TASK predicts that tetragonal PbTiO₃ in P4mm (strained +0.75% in shear between [110] and [001]) has a hole mass (harmonic mean over directions) of 0.626 m_e.
rev-vdW-DF2 predicts that SnO in I4/m has a hole mass (harmonic mean over directions) of 1.009 m_e.
r²SCAN gives ordered CuGa₀.₅Al₀.₅O₂ in P3̄m1 (ε_biax = +0.8% in the (0001) plane) (remark: doubtful: two programs disagree under PBEsol) a hole mass (harmonic mean over directions) of 3.991 m_e.
When CuGaTe2 (I-42d) is measured, the hole mass is 0.65 m_e (powder, doped, 300 K, density-of-states mass from measured Seebeck and Hall data). GGA-PBEsol predicts that chalcopyrite CuGaTe₂ (uniaxial [100] strain of +1.5%) has a hole mass (harmonic mean over directions) of 0.091 m_e, an energy relative to the unstrained cell of 0.863 meV/atom and a uniaxial stress, positive in tension of 0.725 GPa.